crystal, space group, theory, volume [Å³/atom], measured
Sc3BSn, Pm-3m, r2SCAN, 20, volume 19.10 Å³/atom (diffraction)
In3PSbAs, Pmm2, r2SCAN, 30, -
Y2Sc3N5, C2/m, PBEsol, 12, -
TiIrO4, Cmmm, vdW-DF-cx, 11, -